Simulation summary

We ran LDA+U on TmFe₂Si₂ (space group I4/mmm, no. 139) and found that its average volume per atom is 13.8 A^3/atom.

When ZnKP (space group P$\bar{6}$m2) is calculated with PET-OMat-S (machine-learned potential), the average volume per atom is 25.1 A^3/atom. Experimentally, ZnKP (P63/mmc) has a volume of 24.48 Å³/atom (diffraction).

When In$_{3}$Ag$_{7}$ (space group C2/m) is calculated with r²SCAN+D3(BJ)-ATM, the average volume per atom is 18.4 A^3/atom.

When AlPt$_{6}$Mg$_{5}$ (space group Immm) is calculated with SevenNet-0 (machine-learned potential), the average volume per atom is 15.7 A^3/atom.